Computed values

When Ge₅Si₇ in P3m1, No. 156 (using the Sn₅Si₇ cell parameters) is calculated with HSE06, the calculated smallest direct gap is 0.391 eV. We ran PBEsol on Ba₂NbO₆Sn in Fm-3m, No. 225 and found that its Poisson's ratio (Hill average) is 0.298, its longitudinal speed of sound in a polycrystal is 5.844 km/s, its transverse speed of sound in a polycrystal is 3.134 km/s and its elastic Debye temperature is 424.9 K. When Co₄CuNi₄Ru in P2/m, No. 10 is calculated with LDA, the net moment is 0.89 μB/atom. When GeHfMn in P-62m, No. 189 is calculated with TPSS, the density of states within about 0.4 eV of the Fermi level is 0.570 states/eV per atom, the spin polarisation near the Fermi level is 0.79 % and the largest spin moment on one atom is 2.881 μB. We ran LDA+U on P₄Ru in C222₁, No. 20 (remark: without LO-TO splitting) and found that its top optical phonon is 527 cm-1. We ran LDA on AsCu₃Se₄ in P-43m, No. 215 and found that its energy of formation is -0.12 eV/atom. Experiment gives AsCu3Se4 (I-42m) a formation enthalpy of -146.3 kJ/mol (powder, 298 K, EMF). When ReS₃TaTe in P3m1, No. 156 is calculated with optB86b-vdW, the calculated band gap is 0.00 eV. We ran PBEsol on ordered In₀.₂Ga₀.₄Al₀.₄As in I-4m2, No. 119 and found that its lowest optical phonon at the zone centre (negative if imaginary) is 49.34 cm⁻¹. We ran HSEsol+SOC on Ag₂HgSeSiTe₃ in Cm, No. 8 and found that its volume is 28.9 Å³/atom. When AgAl₂Ru₃Ti₂ in I-4m2, No. 119 is calculated with PET-MAD-S 1.6 (machine-learned potential), the volume is 14.4 Å³/atom. We ran MACE-MPA-0+D3(BJ) (machine-learned potential) on InLi₅O₄ in C2/m, No. 12 and found that its lowest optical phonon at the zone centre (negative if imaginary) is 128.8 cm⁻¹. When MgBi2O6 in P-31m is calculated with r²SCAN, the lowest optical phonon at the zone centre (negative if imaginary) is 46.19 cm⁻¹, the mean lattice thermal conductivity at 300 K is 6.767 W/(m K), the lattice thermal conductivity across the c axis at 300 K is 7.582 W/(m K), the lattice thermal conductivity along the c axis at 300 K is 5.137 W/(m K) and the mean lattice thermal conductivity at 300 K with a single isotope of each element is 6.784 W/(m K).